Crystal	Symmetry	Case	Theory	Remark	Result	expt.
Ca1 Hf2 N4 Sr1	P4mm	-	vdW-DF2	-	hole mass (harmonic mean over directions) 0.668 m_e	-
Ge1 Si5	Cmc2₁	-	LDA	-	energy of formation 0.11 eV per atom	-
Al1 Ga1 Te3	Cmc2₁	-	r2SCAN+D3(BJ)	-	computed smallest direct gap 1.122 eV	-
C1 Ge1 Si1	Imm2	uniaxial strain ε = -3% along [100]	HSE12	-	volume 13.8 Å³ per atom	-
lead(IV) oxide	Pnnm	pressurized to 4.5 GPa	LDA	-	volume 12.8 Å³ per atom	PbO2 (P42/mnm) at ambient pressure: volume 13.88 Å³/atom (diffraction)
double perovskite Ba₂ScNbO₆	-	-	MACE-MPA-0 (machine-learned potential)	-	volume 14.4 Å³ per atom	-
Ca2 Cu1 Pd3	R3̄m	-	LDA	-	volume 17.2 Å³ per atom	-
Ag1 Ca1 Pd1 Zn1	R3m	-	r2SCAN	-	resistivity from phonons at 300 K (in the basal plane) 7.280 μΩ cm; resistivity from phonons at 300 K (along c) 19.48 μΩ cm; electron-phonon coupling constant λ 0.339; electrons' mean free path at 300 K 12.75 nm	-
Au2 Mg1 Mn1 N2 Ni4	I4/mmm	-	AM05	not the ground state	density of states within about 0.2 eV of the Fermi level 0.578 states/eV per atom; spin polarisation near the Fermi level -4.52 %; largest spin moment on one atom 3.134 μB	-
Ag1 Ni1 Te1	F4̄3m	-	r2SCAN	-	energy of formation -0.02 eV per atom	-
Rh1 Ta5	P4/mmm	-	r2SCAN	-	volume 17.3 Å³ per atom	-
YbNi4Cd	F-43m	-	PBEsol	doubtful: two programs disagree under PBEsol	density of states within about 0.2 eV of the Fermi level 2.828 states/eV per atom	-
MgTi2C	R-3m	-	PET-OMAD-S (machine-learned potential)	-	energy of formation -0.54 eV per atom	-
S1 Se1 Sn1	I2₁2₁2₁	-	PBEsol	-	energy of formation -0.29 eV per atom	-
B6 Nb1 W2	R3̄m	-	optB88-vdW	doubtful: the cell and its end members may not have kept one structure	energy of mixing from NbB2 and WB2 in the P6/mmm structure -16.92 meV/atom	-
Ir1 Si2	Cmce	-	vdW-DF2	-	volume 16.3 Å³ per atom	-